DFT results

compound	symmetry	case	functional	volume per atom [Å^3/atom]	experiment
Mn₃V₂O₈	P1̄, No. 2	-	CHGNet 0.3.0 (machine-learned potential)	13.8	Mn3V2O8 (Cmce): volume = 11.99 Å³/atom (diffraction)
In2GaP3	P3m1	-1.5% biaxial strain in the (0001) plane	PBEsol	23.1	-